{"formula": "In3GaP3As", "sg": "Amm2, orthorhombic", "case": "+1% biaxial strain in the (001) plane", "xc": "r2SCAN", "average volume per atom [Å^3/atom]": 25}
{"formula": "zirconium niobium vanadium nitride ZrNbVN3", "sg": "P-3m1, trigonal", "xc": "PBEsol", "average volume per atom [Å^3/atom]": 10}
{"formula": "LaTi2PdRh", "sg": "Fmm2", "xc": "PET-MAD-S 1.6 (machine-learned potential)", "average volume per atom [Å^3/atom]": 20}
{"formula": "mercury(II) selenide", "sg": "Pmmn, orthorhombic", "xc": "N12", "average volume per atom [Å^3/atom]": 32, "experiment": "HgSe (F-43m): volume = 28.15 Å³/atom (diffraction)"}
{"formula": "Nb-Mo-Pt-Cu compound NbMo5PtCu", "sg": "Pmm2, orthorhombic", "xc": "PET-MAD-S 1.6 (machine-learned potential)", "average volume per atom [Å^3/atom]": 15}
{"formula": "SrHOI", "sg": "P63mc, hexagonal", "case": "at 3 GPa", "xc": "optB88-vdW", "average volume per atom [Å^3/atom]": 21}
{"formula": "zinc gallium tin oxide ZnGa2SnO6", "sg": "P-3m1, trigonal", "xc": "PET-MAD-S 1.6+D3(BJ) (machine-learned potential)", "average volume per atom [Å^3/atom]": 12}
{"formula": "silver manganese indium telluride AgMnInTe3", "sg": "P1, triclinic", "xc": "r2SCAN", "average volume per atom [Å^3/atom]": 33}